## Au$_2$AsPS$_8$ (space group P-4, no. 81)
PBEsol results
cell volume per atom: 21.4 A^3/atom

## ScInAl$_2$O$_6$ (space group Cm, no. 8)
WC results
cell volume per atom: 10.7 A^3/atom

## Cs2AgRhF6 (space group Fm-3m)
LDA+U results
cell volume per atom: 15.8 A^3/atom

## Ba$_2$FeTaO$_6$ (space group P4/mmm, no. 123), +0.8% biaxial strain in the (001) plane
PET-OMat-S (machine-learned potential) results
remark: not the ground state
cell volume per atom: 14.0 A^3/atom

## Zn2SnGeP4 (space group C2), I-4 order
SevenNet-l3i5+D3(BJ) (machine-learned potential) results
cell volume per atom: 21.0 A^3/atom

## HfNi2Si2 (space group I4/mmm)
PET-OMat-S (machine-learned potential) results
cell volume per atom: 13.5 A^3/atom

## 6R-TaSe$_2$
rVV10 results
cell volume per atom: 22.7 A^3/atom
experiment: TaSe2 (P63/mmc): volume = 21.58 Å³/atom (diffraction)

## Fr$_2$AsOF$_5$ (space group I4mm, no. 107), -0.8% uniaxial strain along [110]
r2SCAN+D4 results
cell volume per atom: 21.4 A^3/atom

## Pt$_5$Ni$_2$ (space group I4/mmm, no. 139), +1% uniaxial strain along [110]
HSE06 results
remark: doubtful: the cells may be in different spin or electronic states, so their differences needn't come from the stated change
cell volume per atom: 14.2 A^3/atom

## SrRhO$_3$ (space group P6$_3$/mmc, no. 194)
r²SCAN results
cell volume per atom: 13.1 A^3/atom

## MnP-type ZrTe, at 1 GPa
LDA results
cell volume per atom: 23.3 A^3/atom
experiment: ZrTe (Pnma) at ambient pressure: volume = 24.20 Å³/atom (293 K, diffraction)

## Ga$_4$NAsSb$_2$ (space group P3m1, no. 156)
PET-OMat-S (machine-learned potential) results
cell volume per atom: 23.7 A^3/atom

## LiCdI$_3$ (space group C2/m, no. 12), -0.8% uniaxial strain along [100]
rev-vdW-DF2 results
cell volume per atom: 36.9 A^3/atom

## TiTaPt$_2$AlCu$_3$ (space group Pmm2, no. 25), -3% biaxial strain in the (001) plane
EAM (force field) results
remark: doubtful: it relaxed to a cell whose proportions differ from the given one's by over 8%
cell volume per atom: 14.0 A^3/atom

## Pt4Cu5Al3 (space group P3m1)
PBEsol results
cell volume per atom: 13.3 A^3/atom

## CuCN (space group P6mm, no. 183), +2.4% biaxial strain in the (11-20) plane
SCAN+rVV10 results
cell volume per atom: 15.0 A^3/atom

## YSeCl (space group Pmmn)
PET-OMat-S+D3(BJ) (machine-learned potential) results
cell volume per atom: 28.2 A^3/atom

## B20 RuGe
LDA results
cell volume per atom: 13.9 A^3/atom

## In2CN2O2 (space group P63/mmc)
HSE06 results
cell volume per atom: 12.5 A^3/atom

## HfTa3CN2 (space group Imm2)
PBEsol results
cell volume per atom: 12.1 A^3/atom

## Cs$_2$HfBr$_5$I (space group I4mm, no. 107)
rev-vdW-DF2 results
cell volume per atom: 36.4 A^3/atom

## Li$_2$MgSn (space group F-43m, no. 216)
SevenNet-0 (machine-learned potential) results
cell volume per atom: 19.8 A^3/atom

## LaSF (space group P6$_3$/mmc, no. 194)
MS1 results
cell volume per atom: 19.7 A^3/atom
experiment: LaSF (P4/nmm): volume = 19.09 Å³/atom (diffraction)

## WCoRu$_3$ (space group Cm, no. 8)
PBEsol results
cell volume per atom: 13.2 A^3/atom

## Cu$_4$HfZrSe$_6$ (space group Pm, no. 6), +0.8% uniaxial strain along [010]
PET-OMAD-S+D3(BJ) (machine-learned potential) results
cell volume per atom: 19.3 A^3/atom

## LiBiO2 (space group P63/mmc)
r²SCAN results
cell volume per atom: 16.9 A^3/atom
experiment: LiBiO2 (Ibam): volume = 14.51 Å³/atom (diffraction)

## NbP$_6$O$_{12}$ (space group R-3, no. 148)
rev-vdW-DF2 results
cell volume per atom: 14.4 A^3/atom

## HfRuRhIn (space group P4/nmm, no. 129)
MACE-MPA-0 (machine-learned potential) results
cell volume per atom: 16.9 A^3/atom

## Ta$_2$Sn$_3$S$_3$Se$_7$ (space group P3m1, no. 156)
r2SCAN+rVV10 results
cell volume per atom: 23.8 A^3/atom

## CoNi$_5$O$_8$ (space group F-43m, no. 216), -1% biaxial strain in the (111) plane
CHGNet 0.3.0 (machine-learned potential) results
cell volume per atom: 10.1 A^3/atom

## IrRu$_5$ (space group Cmmm, no. 65), -3% biaxial strain in the (001) plane
r²SCAN results
cell volume per atom: 13.3 A^3/atom

## MgCdPbHgSe4 (space group I-4), at 3 GPa
PBEsol results
cell volume per atom: 28.5 A^3/atom